La2CaS4 [I-42d], +1% (001) biaxial strain | PBEsol (remark: without LO-TO splitting) | highest optical phonon frequency at Γ: 281 1/cm
ordered HgS0.8Te0.2 [I-4m2], +2% (100) biaxial strain | MACE-MPA-0 (machine-learned potential) | energy relative to the unstrained structure: 5.313 meV atom⁻¹ | mean biaxial stress (tension positive): 1.450 GPa
ordered MnHg0.5Cd0.5 [Fm-3m], uniaxially strained by +2.4% along [111], zero transverse strain | PBE | average nearest-neighbor distance: 2.859 Å | shortest bond length from Mn to its first coordination sphere: 2.859 Å | longest Mn bond length in the first coordination shell: 2.923 Å
Ag2O3 [Fdd2] | PBEsol | volume per atom: 12.3 Å³/atom [experiment: volume 12.36 Å³/atom (diffraction)]
VHfO4 [I-4m2] | PBE | computed band-gap energy: 0.00 eV
Hf3Sn2Ge5 [R3m] | PBEsol | volume per atom: 28.0 Å³/atom
TiHfSi2O8 [Immm] | B3LYP | computed min. direct gap: 3.281 eV
ZnGeN2 [R3m], under 5 GPa | vdW-DF-cx | volume per atom: 11.5 Å³/atom [experiment: ZnGeN2 (Pna21) at ambient pressure: volume 11.40 Å³/atom (diffraction)]
ordered TlCl0.5Br0.5 [P4/mmm] | PET-MAD-S 1.6 (machine-learned potential) | lowest ω_opt(Γ) (< 0 if imaginary): 14.24 1/cm
Ca2H2ClBr [P4mm] | PBE+D3(BJ) | second-order elastic constant C33: 32.43 GPa | second-order elastic constant C44: 30.57 GPa
Ce2TiO6 [P-3m1] | PBEsol | lowest ω_opt(Γ) (< 0 if imaginary): -253.7 1/cm
Ta2Si3C5 [P3m1], +0.75% uniaxial strain along [0001] | PBE | mean lateral strain ε_lat: -0.177 %
PtFeMn2 [P4/mmm] | LAK (remark: doubtful: it includes the strain energy of another functional's geometry) | E_f: -0.09 eV/atom
ZnPtTaTi [P4mm] | PET-MAD-S 1.6 (machine-learned potential) | second-order elastic constant C11: 115.0 GPa | second-order elastic constant C12: 206.9 GPa | second-order elastic constant C13: 140.5 GPa | second-order elastic constant C33: 224.1 GPa | second-order elastic constant C44: 46.03 GPa
zinc-blende SnC [F-43m] | LDA+SOC | volume per atom: 15.6 Å³/atom
Ga4TeSe2S [R3m], +2.4% (0001) biaxial strain | PBE+D3(BJ) (remark: doubtful: the gap is so narrow that the bands may be inverted) | directionally averaged hole effective mass (harmonic mean): 0.183 mₑ